DFT-PBEsol predicts that hcp tantalum metal in P63/mmc, No. 194 has a density of states within about 0.2 eV of the Fermi level of 1.234 states/eV per atom, a mean Fermi velocity of 5.168 10⁵ m/s and an energy relative to the P42/mnm structure of 281.2 meV/atom.
DFT-PBE predicts that corundum-type In2O3 in R-3c has a formation energy of -1.5 eV per atom. As measured, it has a formation enthalpy of -925.92 kJ/mol (α, 298 K).
DFT-PBE gives NaBiTi2O6 in C2/m (+2% biaxial strain in the (100) plane, other dimensions held) an electron effective mass of 1.66 electron masses.
DFT (LDA) gives NiAs-type ferrous oxide a magnetic moment of 0.0 μB per atom.
DFT (r2SCAN) predicts that Hf3C2 in P63/mmc (at 6 GPa) has a change in volume of -3.662 %.
PBE+D3(BJ) predicts that In2S3 (indium(III) sulfide) in R-3m, No. 166 (fixed Sb2S3 cell) (remark: without LO-TO splitting) has a highest zone-center phonon of 274 cm⁻¹. In experiments on unstrained In2S3 (beta, I41/amd), the highest zone-centre phonon is 368 cm⁻¹ (300 K, Raman).
RPBE gives ordered Cd0.5Hg0.5Te in P-4m2, No. 115 an elastic constant C44 of 13.24 GPa, a Poisson's ratio (Hill average) of 0.332, a longitudinal speed of sound in a polycrystal of 2.591 km/s, a transverse speed of sound in a polycrystal of 1.300 km/s and an elastic Debye temperature of 128.8 K.
PBE+D3(BJ) predicts that ordered Si0.25Ge0.75O2 in Immm, No. 71 (+3% equibiaxial strain in (001)) has an energy relative to the unstrained cell of 30.95 meV/atom and a mean in-plane stress, positive in tension of 16.66 GPa.
DFT-PBE predicts that Mg3CdZn2S6 in P3m1 (on the lattice of Mg3CdZn2Se6) (remark: without LO-TO splitting) has a highest zone-center phonon of 330 cm⁻¹.
revPBE+D3(BJ) gives rock-salt indium(III) arsenide a bulk modulus of 74 GPa. When InAs (Fm-3m) is measured, the bulk modulus is 40.6 GPa (6-coordinate, high-pressure phase).
r2SCAN+rVV10 predicts that MoPtS4 in C2/m, No. 12 has a formation energy of -0.5 eV per atom.
DFT-PBE predicts that ordered Ga0.5Al0.5P in P3m1, No. 156 has a lowest optical phonon at the zone centre (negative if imaginary) of 90.08 cm⁻¹.
DFT-PBE gives ScGaMgO4 in R3m, No. 160 an electron effective mass of 0.41 electron masses.
DFT-PBEsol gives α-lithium gallium oxide in R-3m, No. 166 (under uniaxial strain of -0.5% in the [0001] direction) a lowest optical phonon at the zone centre (negative if imaginary) of 218.8 cm⁻¹.
DFT-PBE predicts that Pt3Pd2Ni3Si4 in Pm, No. 6 (under uniaxial strain of +0.5% in the [001] direction) has a density of states within about 0.4 eV of the Fermi level of 0.212 states/eV per atom, an energy relative to the unstrained cell of 0.161 meV/atom and a uniaxial stress, positive in tension of 0.778 GPa.
SCAN predicts that Bi2FeAlO6 in P4/mmm, No. 123 (remark: doubtful: it includes the strain energy of another functional's geometry) has a formation energy of -1.7 eV per atom.